Computed values

CdZn4SeTe4 (R3m) / DFT (LDA) / volume 27.4 Å³/atom
CsRbK2Au2Sb2 (Pm) / DFT-r2SCAN / volume 37.4 Å³/atom
trigonal W<sub>2</sub>TiMoS<sub>8</sub> (P3m1, No. 156) / rVV10 / volume 18.8 Å³/atom
monoclinic Ba<sub>4</sub>SnSiO<sub>8</sub> (Pm, No. 6) / MACE-MPA-0 (machine-learned potential) / volume 19.6 Å³/atom
rock-salt PbSe (Fm-3m) / DFT-PBEsol / volume 28.4 Å³/atom [experiment: volume = 28.45 Å³/atom (120 K, diffraction)]
SnGeSi6 (Cm) / MACE-MPA-0 (machine-learned potential) / volume 22.4 Å³/atom
SrCdAg5 (I-4m2) / HSE12s / volume 21.7 Å³/atom
tetragonal BaCa<sub>4</sub>Cd (P4/mmm, No. 123) / DFT-HSE06 / volume 42.1 Å³/atom